Computed values

With PET-MAD-S 1.6 (machine-learned potential), we obtain for Ag2MgSiO4 in I-4, no. 82 (P = 4 GPa) a volume per atom of 12.6 Å³/atom.
Calculations on Ru7Cu intermetallic in Fm-3m, no. 225 with DFT (r2SCAN) yield a volume per atom of 13.4 Å³/atom.
With DFT (r2SCAN), we obtain for Ba4NiBiO8 in Cmmm a volume per atom of 16.0 Å³/atom.
With r²SCAN+D3(BJ)-ATM, we obtain for Mg2La2Sb2P in I4/mmm, no. 139 a volume per atom of 27.6 Å³/atom.
Calculations on the neodymium platinum silicide NdPt2Si2 in I4/mmm, no. 139 with DFT-PBEsol yield a volume per atom of 17.1 Å³/atom.
Calculations on the titanium gallium nitride Ti5Ga2N3 in R-3m, no. 166 with DFT (r2SCAN) yield a volume per atom of 12.2 Å³/atom.
Calculations on Ba2Ag2S2Se in C2/m, no. 12 with vdW-DF-cx yield a volume per atom of 27.4 Å³/atom.
With BLYP, we obtain for the molybdenum cobalt silicide MoCo3Si4 in R3, no. 146 a volume per atom of 12.9 Å³/atom.
With TM, we obtain for MgAu2Ga intermetallic in Fm-3m, no. 225 a volume per atom of 16.6 Å³/atom. Experiment gives MgAu2Ga (P63/mmc) a volume of 17.91 Å³/atom (297 K, diffraction).
Calculations on CoPt2Pd in P4/mmm (spins parallel) with DFT-PBEsol yield a volume per atom of 13.8 Å³/atom.
Calculations on the lithium indium bismuth bromide Li2InBiBr6 in R-3, no. 148 with DFT-PBEsol yield a volume per atom of 31.9 Å³/atom.
Calculations on the sodium barium vanadium fluoride NaBaVF6 in P312, no. 149 with SevenNet-l3i5 (machine-learned potential) yield a volume per atom of 17.3 Å³/atom.
With SevenNet-l3i5+D3(BJ) (machine-learned potential), we obtain for C4H12Br6O4Ta2 in P-1 (-1.5% biaxial strain in the (001) plane) (remark: doubtful: it relaxed to a cell whose proportions differ from the given one's by over 8%) a volume per atom of 14.2 Å³/atom. When unstrained C4H12Br6O4Ta2 (P-1) is measured, the volume is 14.38 Å³/atom (100 K, diffraction).
Calculations on SiSSe in P2_1/c, no. 14 (+1% uniaxial deformation along [001]) with r²SCAN+D3(BJ) yield a volume per atom of 25.0 Å³/atom.
Calculations on Na4Au2I5Cl in C2/m, no. 12 with hybrid DFT (HSE06) yield a volume per atom of 31.3 Å³/atom.
Calculations on the chromium hafnium fluoride CrHfF6 in I4/mmm, no. 139 (spin-restricted) with DFT-PBEsol yield a volume per atom of 15.5 Å³/atom.
Calculations on tetragonal zircon bismuth vanadium tetraoxide in I4_1/amd, no. 141 ((001) plane strained biaxially by +2.4%) with PET-OMat-S (machine-learned potential) yield a volume per atom of 15.4 Å³/atom. When unstrained BiVO4 (I41/amd) is measured, the volume is 14.63 Å³/atom (diffraction).
Calculations on In4P2BiSb in Pm, no. 6 with DFT (r2SCAN) yield a volume per atom of 30.9 Å³/atom.
Calculations on GeIBr2 in C2/m with rev-vdW-DF2 yield a volume per atom of 37.8 Å³/atom.
With DFT-PBEsol, we obtain for CoPt2 intermetallic in I4/mmm, no. 139 a volume per atom of 13.6 Å³/atom.
With DFT-PBEsol, we obtain for the sodium magnesium mercury fluoride Na2MgHgF6 in R3, no. 146 (R3 chemical order, 50% hetero-pairs) a volume per atom of 13.1 Å³/atom.
Calculations on BaMgCu intermetallic in P4/nmm, no. 129 ((001) plane strained biaxially by +1%) with DFT (r2SCAN) yield a volume per atom of 30.4 Å³/atom.
Calculations on Nb3ZnIn2 intermetallic in P4/mmm, no. 123 with PET-OMAD-S (machine-learned potential) yield a volume per atom of 17.8 Å³/atom.
Calculations on AuCu intermetallic in Pm-3m, no. 221 ((001) plane strained biaxially by -1.2%) with DFT (r2SCAN) yield a volume per atom of 14.6 Å³/atom. Experimentally, unstrained AuCu (P4/mmm) has a volume of 14.39 Å³/atom (diffraction).